Computed values

Compound; Symmetry; Functional; Volume [Å³/atom]; measured
tetragonal B2Nb2W; #127; DFT (PBE); 12.3; -
cubic BaP3Zn3; #223; DFT (r2SCAN); 21.4; -
monoclinic CaIrO6Pb2; #14; DFT (r2SCAN); 13.9; -
Ni2O4Si spinel; -; DFT (PBE); 9.6; volume = 9.30 Å³/atom (293 K, diffraction)
tetragonal Au2Ca2In; #127; DFT (r2SCAN); 24.3; -
tetragonal Dy2S3Sc; #139; DFT (PBEsol); 19.2; -
monoclinic CaMnO5Sr3; #12; r2SCAN+U; 15.2; -
orthorhombic Ba2GaLaTe5; #36; r2SCAN+rVV10; 36.7; -
tetragonal Cl5FeK2; #123; r2SCAN+U; 29.0; -
chalcopyrite CuGaSe2; I-42d; r2SCAN+rVV10; 21.5; volume = 21.76 Å³/atom (293 K, diffraction)
cubic Li2SiZn; #216; DFT (PBE); 13.8; Li2SiZn (P-3m1): volume = 16.06 Å³/atom (diffraction)
hexagonal BOs3SiTi; #189; DFT (r2SCAN); 12.5; -
orthorhombic CsF6MoZn; #74; DFT (PBE); 17.6; -
monoclinic Fe2LiRb2S4; #12; DFT (r2SCAN); 23.6; -
KDy2NiO5; Pnma; DFT (r2SCAN); 13.1; -
hexagonal Ba2Ga3Zn; #191; DFT (r2SCAN); 28.8; -
orthorhombic Cl2Cr; #58; r2SCAN+U+rVV10; 22.4; volume = 23.00 Å³/atom (diffraction)
hexagonal AlNi2Sc; #194; DFT (r2SCAN); 14.4; -
rhombohedral BaHfLaO6Sc; #146; DFT (r2SCAN); 14.0; -
Tl2PtS2; Pbam; DFT (r2SCAN); 24.3; -
BaPd2Sb2; I4/mmm; DFT (PBE); 25.5; -
LuO3V perovskite; -; DFT (r2SCAN); 10.9; -
cubic Sn2Te2Th3; #199; DFT (PBE); 30.3; -
tetragonal NaTe2Tl; #122; DFT (PBE); 41.5; -